Computed values

formula & symmetry & case & functional & remark & result & measured \\
\hline
CuBi4Te7 & P-3m1 & Sn substituting for Bi (site 2 of 2), 1 in 12 & HSE06+D3(BJ) & - & N(E) within ~0.4 eV of EF 0.384 states/eV per atom & - \\
ordered Cd0.5Zn0.5Se0.875Te0.125 & No. 156 & Ag dopant on a Cd site (Ag_Cd) (site 3 of 4), 1 in 12 & DFT-HSE06 & doubtful: it includes the strain energy of another functional's geometry & substitutional energy 1.1 eV & - \\
MoPt3Ni3 & P63/m & - & DFT-r2SCAN & - & N(E) within ~0.4 eV of EF 0.939 states/eV per atom & - \\
CoPTe & P213 & - & DFT-PBEsol & - & orientationally averaged effective hole mass (harmonic average) 0.335 m_0; Hill-averaged shear modulus GH 101.8 GPa; aggregate Young's modulus Y (VRH) 246.5 GPa; single-crystal elastic constant C11 326.8 GPa; single-crystal elastic constant C12 49.26 GPa & - \\
wolframite-type MgWO4 & P2/c & - & r²SCAN+rVV10 & - & computed widest DOS gap near the Fermi level EF 3.800 eV; computed HOMO-LUMO energy gap ΔEHL 3.800 eV & band gap = 4.06 eV (wolframite, direct, optical absorption) \\
In6PtSr2(10-10) surface & No. 164 & 11.2 Å film & r²SCAN+SOC & doubtful: it includes the strain energy of another functional's geometry & surface energy per unit area 0.5 J/m^2 & - \\
ZnLa3N(11-20) surface & No. 167 & 14.1 Å film & DFT-r2SCAN & - & average nearest-neighbour interatomic distance 2.594 Å; film thickness t from the outermost nuclear positions 13.13 Å; shortest interatomic distance 2.285 Å & - \\
weberite-type Na2Te2O7 & - & Mg dopant on a Na site (Mg_Na) (site 1 of 2), 1 in 8 & r²SCAN+D3(BJ) & - & substitutional energy -1.3 eV & - \\
Ba2SiTeS3 & No. 9 & - & DFT (LDA) & doubtful: it includes the strain energy of another functional's geometry & mixing enthalpy with respect to Ama2 Ba2SiS4 and Ama2 Ba2SiTe4 -15.12 meV atom⁻¹ & - \\
ordered Ga0.375Al0.625As0.875Sb0.125 & No. 8 & Hg dopant on a Ga site (Hg_Ga) (site 2 of 3), 1 in 6 & DFT-r2SCAN & - & substitutional energy 1.8 eV & - \\
FeMoBaP2 & No. 119 & - & mTASK & - & computed band gap 0.0 eV & - \\
Ge2SeO3 & No. 4 & - & DFT-PBEsol & - & formation enthalpy -1.3 eV atom⁻¹ & - \\
Rh4PtGa5 & P4/mmm & - & HSEsol & - & computed band gap 0.0 eV & - \\
AuPtScMg & No. 216 & - & DFT-r2SCAN & - & a 6.540 Å; density ρ 10.95 g cm⁻³; average nearest-neighbour interatomic distance 2.832 Å; shortest interatomic distance 2.832 Å & - \\
In3MgLa2Sr2 & No. 160 & - & vdW-DF-C09 & - & N(E) within ~0.4 eV of EF 0.761 states/eV per atom & - \\
TaTi2NaO6 & No. 148 & - & DFT-PBEsol & - & N(E) within ~0.4 eV of EF 0.492 states/eV per atom; Hill-averaged shear modulus GH 57.80 GPa; aggregate Young's modulus Y (VRH) 149.8 GPa; single-crystal elastic constant C11 220.4 GPa; single-crystal elastic constant C12 68.85 GPa; single-crystal elastic constant C13 76.23 GPa & - \\
K2CaSn2S4 & C2/m & - & DFT-PBEsol & - & transverse sound velocity vt of the polycrystalline aggregate 1.932 km/s; ΘD (elastic) 205.9 K & - \\
GaAlTiLi & No. 25 & - & HISS & - & computed band gap 0.0 eV & - \\
BiMg5(10-10) surface & No. 189 & 19.2 Å film & AM05 & - & WF 2.9 eV & - \\
Y3Sc5N8 & Pm & neutral Sc vacancy (site 1 of 5), 32-atom cell, from the pure elements & SevenNet-0 (machine-learned potential) & - & defect formation energy 8.3 eV & - \\
Nb5Ta8 & No. 2 & neutral Ta-on-Nb antisite defect (Ta_Nb) (site 3 of 3), 26-atom cell, Ta-rich & DFT-r2SCAN & - & defect formation energy 0.0 eV & - \\
chalcopyrite silver aluminum sulfide & - & - & DD-PBE0 & - & computed widest DOS gap near the Fermi level EF 3.235 eV; computed HOMO-LUMO energy gap ΔEHL 3.235 eV & band gap = 3.13 eV (single crystal, room-temperature gap) \\
MnVRb2F6 & No. 225 & neutral F-site vacancy (v_F), 30-atom cell & DFT-HSE06 & - & computed widest DOS gap near the Fermi level EF 1.900 eV; computed HOMO-LUMO energy gap ΔEHL 1.900 eV; net spin magnetic moment per cell 5 μ_B; maximum local spin moment 4.639 μ_B & - \\
ZnCu2Au(100) surface & No. 139 & 5.6 Å film & PET-MAD-S 1.6 (machine-learned potential) & - & surface energy per unit area 1.4 J/m^2 & - \\
PdPt2Ge4(11-20) surface & No. 166 & 9.9 Å film & DFT-r2SCAN & - & N(E) within ~0.2 eV of EF 0.393 states/eV per atom & - \\
tetraberyllium boride & No. 129 & neutral B-on-Be antisite defect (B_Be) (11-fold site), 40-atom cell & MS-B86bl & - & N(E) within ~0.4 eV of EF 0.097 states/eV per atom & - \\
Hg2Cd2BeS5 & No. 1 & - & SevenNet-0 (machine-learned potential) & - & formation enthalpy -0.5 eV atom⁻¹ & - \\
Al2Ga8RhIr & No. 97 & - & OFR2 & - & N(E) within ~0.4 eV of EF 0.361 states/eV per atom; mixing enthalpy with respect to I4/mcm IrGa4Al and I4/mcm RhGa4Al -0.515 meV atom⁻¹ & - \\
BaPd2Al5 & Immm & neutral H interstitial, 32-atom cell, from the pure elements & DFT-HSE06 & doubtful: it includes the strain energy of another functional's geometry & defect formation energy -0.3 eV & - \\
zinc telluride & No. 181 & Rh dopant on a Zn site (Rh_Zn), 1 in 12 & DFT-PBEsol & doubtful & net spin magnetic moment per cell 0.331 μ_B; maximum local spin moment 0.141 μ_B & - \\
NiPt5Ge3 & No. 38 & - & HISS & - & computed band gap 0.0 eV & - \\
ordered RhAl0.625Ga0.375 & No. 1 & - & PBEsol+DMFT & - & computed band gap 0.0 eV & - \\